DFT-PBE run on InS (indium monosulfide) (C2/m) finished: calculated minimum direct energy gap = 1.32 eV [experiment: InS (β, orthorhombic): smallest direct gap = 2.58 eV]
hybrid DFT (HSE06) run on NaAg2SeI (Fmm2) finished: calculated minimum direct energy gap = 1.57 eV
hybrid DFT (HSE06) run on Cs2PbZnF6 (Fm-3m) finished: calculated minimum direct energy gap = 6.49 eV, density ρ = 5.83 g/cm^3, energy above the convex hull of competing phases = 6 meV per atom
hybrid DFT (HSE06) run on Ac2NiH6 (P21/m) finished: calculated minimum direct energy gap = 1.53 eV
DFT (r2SCAN) run on RbCuMnF6 (P-1) finished: calculated minimum direct energy gap = 1.05 eV
hybrid DFT (HSE06) run on Tl3GeTe3 (R-3) finished: calculated minimum direct energy gap = 1.01 eV, calculated band gap with SOC = 0.92 eV
r²SCAN+rVV10 run on K2LiWCl6 (Fm-3m) finished: calculated minimum direct energy gap = 2.18 eV
hybrid DFT (HSE06) run on Cs2Zn3TeS3 (C2) finished: calculated minimum direct energy gap = 3.47 eV
hybrid DFT (HSE06) run on CsCuZn2Te3 (P42/mmc) finished: calculated minimum direct energy gap = 1.36 eV
hybrid DFT (HSE06) run on NiCoFeO4 (Imma) finished: calculated minimum direct energy gap = 1.47 eV, density ρ = 5.53 g/cm^3, energy above the convex hull of competing phases = 41 meV per atom
hybrid DFT (HSE06) run on Cs3TlF4 (I4/mmm) finished: calculated minimum direct energy gap = 5.38 eV
LAK run on SrMg2P2 (I4/mmm) finished: calculated minimum direct energy gap = 2.01 eV
hybrid DFT (HSE06) run on BaBe2Al2HfO8 (P-3) finished: calculated minimum direct energy gap = 6.42 eV, density ρ = 5.71 g/cm^3, energy above the convex hull of competing phases = 106 meV per atom
hybrid DFT (HSE06) run on BaTeO3 (barium tellurite) (R3m) finished: calculated minimum direct energy gap = 2.93 eV [experiment: BaTeO3 (P21/m): smallest direct gap = 3.8 eV (powder, diffuse reflectance)]
r²SCAN+U run on α-ferrous sulfate finished: calculated minimum direct energy gap = 3.29 eV
hybrid DFT (HSE06) run on Y2O2Te (yttrium oxytelluride) (I4/mmm) finished: calculated minimum direct energy gap = 3.07 eV
r²SCAN+rVV10 run on LiClO4·H2O (P1) finished: calculated minimum direct energy gap = 6.97 eV
HSEsol run on NaMgBi (P4/nmm) finished: calculated minimum direct energy gap = 0.74 eV, density ρ = 5.01 g/cm^3, energy above the convex hull of competing phases = -96 meV per atom
DFT-PBE run on CsNbF6 (cesium hexafluoroniobate) (Fm-3m) finished: calculated minimum direct energy gap = 5.65 eV
hybrid DFT (HSE06) run on BaPdF4 (I4/mcm) finished: calculated minimum direct energy gap = 3.79 eV
DFT (r2SCAN) run on CsPbBiF6 (P-1), no spin finished: calculated minimum direct energy gap = 4.97 eV
hybrid DFT (HSE06) run on BaGe2As2 (P42mc) finished: calculated minimum direct energy gap = 0.93 eV
hybrid DFT (HSE06) run on Li2ScInBr6 (C2/m) finished: calculated minimum direct energy gap = 2.24 eV
hybrid DFT (HSE06) run on CdPbPo2 (P212121) finished: calculated minimum direct energy gap = 0.97 eV
DFT (r2SCAN) run on KFe3SiO7 (P312) finished: calculated minimum direct energy gap = 1.75 eV
DFT (r2SCAN) run on Eu2Hf2O7 (europium hafnate) (P-4m2) finished: calculated minimum direct energy gap = 0.06 eV
hybrid DFT (HSE06) run on V3SeI7 (P3m1) finished: calculated minimum direct energy gap = 1.17 eV
hybrid DFT (HSE06) run on alpha-boron oxide (P3121) finished: calculated minimum direct energy gap = 8.63 eV, density ρ = 2.42 g/cm^3 [experiment: density = 2.56 g/cm³ (B2O3-I (hexagonal))]
hybrid DFT (HSE06) run on Li3Ag3Sb2S6 (P1) finished: calculated minimum direct energy gap = 2.78 eV
r²SCANh run on La4Ti3O9S3 (P4/nmm) finished: calculated minimum direct energy gap = 1.95 eV, density ρ = 5.19 g/cm^3, energy above the convex hull of competing phases = 26 meV per atom
hybrid DFT (HSE06) run on GaTiTaO6 (P42nm) finished: calculated minimum direct energy gap = 3.56 eV, density ρ = 6.84 g/cm^3, energy above the convex hull of competing phases = 34 meV per atom
hybrid DFT (HSE06) run on K2PtCl6-type rubidium hexachlorotitanate finished: calculated minimum direct energy gap = 3.48 eV